{"formula": "Ir2SbAsSe2", "sg": "P2_1", "case": "under uniaxial strain of -2.25% in the [001] direction", "xc": "r2SCAN0", "calculated smallest direct gap [eV]": 2.917}
{"formula": "HfSn2S6", "sg": "P-31m", "xc": "HSE06+D3(BJ)", "volume [Å³/atom]": 21.9}
{"formula": "Cu2GeS2Se", "sg": "Imm2", "case": "+1% (001) biaxial strain, out-of-plane dimension fixed", "xc": "r²SCAN", "density of states within about 0.2 eV of the Fermi level [states/eV per atom]": 0.047, "energy relative to the unstrained cell [meV/atom]": 2.008, "mean in-plane stress, positive in tension [GPa]": 1.611}
{"formula": "CsMgN3O6", "sg": "R3", "xc": "MACE-MPA-0 (machine-learned potential)", "bulk modulus [GPa]": 31}
{"formula": "CaZnAl", "sg": "P4/nmm", "xc": "r²SCAN", "density [g/cm³]": 3.238, "mean distance to the nearest neighbour [Å]": 2.802, "lattice constant a [Å]": 4.384, "lattice constant c [Å]": 7.067, "mean distance from the Al site to its 4 nearest neighbours [Å]": 2.625}
{"formula": "ScSnSbTe4", "sg": "R3m", "case": "under uniaxial strain of -1% in the [0001] direction", "xc": "r2SCAN+rVV10", "lattice constant a [Å]": 4.280, "lattice constant c [Å]": 41.31, "density [g/cm³]": 6.049, "mean distance to the nearest neighbour [Å]": 2.976, "shortest distance from Sc to its first shell of neighbours [Å]": 2.885, "longest distance from Sc to its first shell of neighbours [Å]": 3.034}
{"formula": "Cu2TeI6", "sg": "R-3", "xc": "PET-MAD-S 1.6+D3(BJ) (machine-learned potential)", "energy of formation [eV/atom]": -0.37}
{"formula": "BaGa4", "sg": "I4/mmm", "xc": "GGA-PBEsol", "volume [Å³/atom]": 21.7, "measured": "volume 22.48 Å³/atom (diffraction)"}
{"formula": "Zn2Cd3HgO6", "sg": "P1", "xc": "PBEsol+D3(BJ)", "remark": "doubtful: it includes the strain energy of another functional's geometry", "energy of mixing from ZnCd2O3 and ZnHg2O3 in the Cc structure [meV/atom]": 0.178}
{"formula": "BaPdInSn", "sg": "R3m", "xc": "AM05", "volume [Å³/atom]": 28.6}
{"formula": "AgCuPS4", "sg": "I-4", "case": "ε_biax = -4.5% in the (001) plane", "xc": "OFR2", "density of states within about 0.2 eV of the Fermi level [states/eV per atom]": 0.937}
{"formula": "RbBeAs", "sg": "P-6m2", "xc": "MACE-MPA-0 (machine-learned potential)", "remark": "without LO-TO splitting", "top optical phonon [cm-1]": 489}
{"formula": "ZnCuTeF", "sg": "P4/nmm", "xc": "HSE", "volume [Å³/atom]": 16.5}
{"formula": "ordered Zr0.5Ti0.5MoSi", "sg": "P4mm", "xc": "HSE", "density of states within about 0.2 eV of the Fermi level [states/eV per atom]": 0.500}
{"formula": "InAlSb2", "sg": "C222", "xc": "r²SCAN", "energy of formation [eV/atom]": 0.02}
{"formula": "RbMgAsBr6", "sg": "P312", "xc": "GGA-PBEsol", "remark": "doubtful", "hole mass (harmonic mean over directions) [m_e]": 5.573}